crystal  symmetry  system  theory  remark  result  lab value
MgCdPI  P3m1, no. 156  neutral point defect Va_P, -1% biaxial strain in the (0001) plane of the ordered structure, 36-atom supercell  DFT-PBE  -  mean radial displacement of the defect's first coordination shell (positive outward) -0.244 angstrom; greatest distance moved by any host atom 0.878 angstrom  -
zinc-blende SnGe(110)  -  8.6-Å-thick slab passivated with hydrogen  DFT-PBEsol  -  ionization energy 4.5 eV  -
MnS2  Pa-3  (001) surface, 5.4 Å film  DFT-PBEsol  -  surface energy σ 1.0 J m⁻²  -
beta-GaS  -  2D form, 2 monolayers  r2SCAN+D3(BJ)-ATM  -  ionization energy 6.2 eV  GaS (P63/mmc): ionisation energy 6.5 eV (ultraviolet photoemission in ultrahigh vacuum)
TiTa3Nb2N6  Pm, no. 6  -  DFT-PBE  -  density of states within about 0.4 eV of the Fermi energy 0.285 states/eV per atom  -
ZnCd2Mn3Te6  P312  -  DFT-PBE  not the ground state  magnetization M 1.2 μ_B/atom  -
Co2Ta5NbS12  P321, no. 150  -  DFT-PBE  -  density of states within about 0.4 eV of the Fermi energy 0.469 states/eV per atom  -
NbWO4(100)  P-421m, no. 113  9.9 Å thick  DFT-PBEsol  -  surface energy σ 1.3 J m⁻²  -
Ga3Al2PAs4  Cm, no. 8  neutral point defect P_Al (next to 1 As and 3 P), 30-atom supercell  DFT-r2SCAN  -  mean radial displacement of the defect's first coordination shell (positive outward) 0.052 angstrom; greatest distance moved by any host atom 0.098 angstrom  -
Janus SnSSe  P3m1, no. 156  2D form, 2 monolayers  RPBE+D3  doubtful  EA 4.9 eV  -
TaNbAsP(010)  Imm2, no. 44  3.4 Å thick  DFT-PBE  -  mean nearest-neighbor separation 2.458 angstrom; extent of the slab's atomic coordinates along the surface normal 4.870 angstrom; minimum interatomic distance 2.422 angstrom  -
MoSTe  Cm, no. 8  2D form, 2 monolayers  PBE+D3(BJ)  -  cleaving energy 0.6 J m⁻²  -
Si  P-1  neutral Si vacancy (site 3 of 4), 32-atom cell, from the pure elements  GFN1-xTB (tight binding)  -  formation energy E_f 1.9 eV  -
sillimanite (Al2SiO5)  Pnma  neutral Si vacancy, 32-atom cell  DFT-r2SCAN  doubtful  maximum local spin moment 0.852 μB  -
Rh2O3  R-3c, no. 167  -  DFT-PBE  -  a 5.184 angstrom; unit-cell edge length c 14.04 angstrom  a = 5.13, c = 13.85 Å (powder)
AgCuAl3(11-20)  P3m1, no. 156  8.4 Å thick  DFT-r2SCAN  -  electron work function 4.5 eV  -